We ran HSE06 on Mg2ZnBN3 [R3m] and found that its calculated band-gap energy is 2.13 eV. When lead orthosilicate [R3] is calculated with r²SCAN, the formation energy from the elements is -1.99 eV per atom. When Pb2SiO4 (phase not stated) is measured, the formation enthalpy is -312.7 kcal/mol (298 K). When MgB8O6 [C2/m] (temperature: 300) is calculated with r²SCAN, the highest principal lattice thermal conductivity (LTC) at 300 K from an r2SCAN phonon BTE calculation is 28.64 W m⁻¹ K⁻¹, the lowest directional κL at 300 K (r2SCAN) is 9.82 W m⁻¹ K⁻¹, the maximum-to-minimum directional phonon thermal conductivity ratio at 300 K from the r²SCAN functional is 2.9, the average lattice thermal conductivity κL at 300 K without isotope scattering (Boltzmann transport equation, r2SCAN) is 20.74 W m⁻¹ K⁻¹, the mean relative phonon linewidth at 300 K (r2SCAN) is 1.0 % and the r2SCAN BTE coherent share of κ_lat at 300 K is 2 %. When wolframite-type indium vanadate (spin-unpolarized) is calculated with r2SCAN+rVV10, the formation energy from the elements is -2.28 eV per atom. When Y2(CO3)2(SO4) [C2] is calculated with r²SCAN, the formation energy from the elements is -2.35 eV per atom. We ran r²SCAN on BaZnGaSn2 [I4mm] and found that its 300 K resistivity of 8-nm-wide square nanowires calculated with the r²SCAN functional is 23.8 μΩ cm. We ran r²SCAN on SrPd2As2 [I4/mmm] and found that its volume per atom is 19.9 Å3/atom. We ran r²SCAN on YBe2Al3 [P6/mmm] and found that its ρ is 3.28 g/cm³, its E_hull (compound itself excluded from the hull) is 157 meV/atom, its E_coh is 3.93 eV per atom and its electronic density of states at the Fermi level N(EF) is 0.44 per eV per atom. We ran r2SCAN+rVV10 on Tl4(IO3)I3 [Cm] and found that its calculated band-gap energy is 1.78 eV. We ran r2SCAN+rVV10 on rubidium cadmium fluoride [Pm-3m] and found that its low-frequency dielectric constant is 11.3. We ran RPBE on CuTe [F-43m] (compare: structure) and found that its volume V from the Hammer–Hansen–Nørskov functional (RPBE) is 26.63 Å3/atom and its RPBE formation energy is -0.029 eV per atom. Experimentally, CuTe (Pmmn) has a volume of 22.45 Å³/atom (diffraction) and a formation enthalpy of -23.5 kJ/mol (give or take 0.016, at 298 K, from the electromotive force of cells). We ran r²SCAN on Na2ThTi3O9 [Pnma] and found that its formation energy from the elements is -3.24 eV per atom. When ScHfN2 [R-3m] is calculated with r²SCAN, the second-largest principal plasma energy ħω_p as a fraction of the largest is 1. We ran r²SCAN on sodium hexafluorobismuthate [R-3] and found that its volume per atom is 15.6 Å3/atom. Experiment gives NaBiF6 (R-3) a volume of 16.36 Å³/atom (diffraction). We ran r²SCAN on lithium aluminum sulfate [C2/m] and found that its ρ is 2.90 g/cm³ and its E_coh is 4.82 eV per atom. When Na3Ba5Pt [I4mm] is calculated with PBEsol, the logarithmic average phonon frequency ω_log is 5.5 meV and the λ⟨ω²⟩ is 9 meV². When SrOsB4 [Cmmm] is calculated with r²SCAN, the ρ is 8.09 g/cm³, the E_hull (compound itself excluded from the hull) is 208 meV/atom, the E_coh is 6.02 eV per atom and the electronic density of states at the Fermi level N(EF) is 0.21 per eV per atom. We ran r²SCAN on HgNiF6 [R-3m] and found that its formation energy from the elements is -1.65 eV per atom. When gold(I) iodide [I4_1/amd] is calculated with r2SCAN+rVV10, the volume per atom is 34.1 Å3/atom. Experimentally, AuI (P42/ncm) has a volume of 32.48 Å³/atom (diffraction). When NbNiTl [F-43m] is calculated with r²SCAN, the formation energy from the elements is 0.09 eV per atom. We ran r²SCAN on Ca3In [Pm-3m] and found that its volume per atom is 33.0 Å3/atom. We ran r2SCAN+rVV10 on Cs2NaBAs2 [C2/m] and found that its calculated band-gap energy is 1.67 eV. We ran HSE06 on BiThO3(IO3) [Pca2_1] and found that its calculated band-gap energy is 3.54 eV. When L12 Fe3Al [Pm-3m] is calculated with r²SCAN, the net magnetization is 1.80 Bohr magnetons per atom. In the lab, Fe3Al (Fm-3m) shows a saturation moment per atom of 1.3 μB.